Task: estimate the DFT (PBEsol) result for Ba2Y2LiAg3 in I4mm (-0.5% uniaxial strain parallel to [001]).
Answer: DOS within ~0.2 eV of EF 0.883 states/eV per atom, E_strained − E_unstrained 0.091 meV atom⁻¹ and σ (uniaxial, tension positive) -0.206 GPa

Task: estimate the PET-OMAD-S (machine-learned potential) result for C2Si3 in Cm.
Answer: volume 11.7 Å^3/atom

Task: estimate the DFT (r2SCAN) result for double perovskite Ba2ScSbO6.
Answer: orientationally averaged electronic relative permittivity εr,∞ 4.199, orientationally averaged refractive index in the long-wavelength limit 2.049 and ne − no 0.000

Task: estimate the DFT (r2SCAN) result for rock-salt TaC in Fm-3m (+1.5% uniaxial strain along [110]).
Answer: volume 11.2 Å^3/atom
Measurements on unstrained TaC (Fm-3m) find a volume of 11.04 Å³/atom (diffraction).